- CrCuF4 (space group I41md): r2SCAN maximum atom-resolved spin moment 3.190 μ_B
- NiSi4Ti (space group F222): PBE formation energy from the elements -0.20 eV/atom
- Sc2Te3 (space group R-3m): PET-OMat-S (machine-learned potential) (remark: doubtful: it includes the strain energy of another functional's geometry) formation energy from the elements -1.16 eV/atom
- AsCoZr (space group P4/nmm): PBE calculated band gap 0.00 eV
- Ba2FN (space group P-3m1), +1.5% biaxial strain in the (0001) plane: PBE minimum optical phonon frequency ω_min at the Γ point (imaginary modes negative) 70.75 1/cm, direction-averaged optical dielectric constant 5.722, directionally averaged long-wavelength refractive index 2.392
- BePbF4 (space group Pnma), at 0.5 GPa: rev-vdW-DF2 (remark: doubtful) directional harmonic mean hole mass ⟨1/m_h*⟩⁻¹ 2.795 m0
- GePt4Si (space group P-6m2): MACE-MPA-0 (machine-learned potential) V/N 15.3 Å3/atom
- In2SbI (space group P63mc), +2% biaxial strain in the (0001) plane: HSE06 calculated minimum direct band gap 1.207 eV
- HfO6Pb2Sn (space group Amm2): SevenNet-0 (machine-learned potential) V/N 14.4 Å3/atom
- W3MoSe4Te4 (space group Cm), +1.6% biaxial strain in the (100) plane: PBE+D3(BJ) V/N 22.5 Å3/atom
- AsCa3Sb (space group Pm-3m): PET-OMat-S (machine-learned potential) minimum optical phonon frequency ω_min at the Γ point (imaginary modes negative) -60.65 1/cm
- B20 MnSi: LDA net magnetic moment μ 0.34 Bohr magnetons per atom; vs measured: saturation moment per atom 0.2 μB (cubic B20, single crystal, SQUID magnetometry)
- AlBi2Ga (space group R3m): PET-OMat-S (machine-learned potential) compression modulus 36 GPa
- W3MoO12 (space group Cmmm): LDA V/N 13.6 Å3/atom
- HgTe3Zn2 (space group P63mc): PBEsol (remark: doubtful: the gap is so narrow that the bands may be inverted) CBM effective mass 0.03 m0
- PdSi4TiZr2 (space group Pm), +4.5% uniaxial strain along [001], other dimensions held: MACE-MPA-0 (machine-learned potential) E(ε) − E(0) 15.00 meV atom⁻¹, σ (uniaxial, tension positive) 6.308 GPa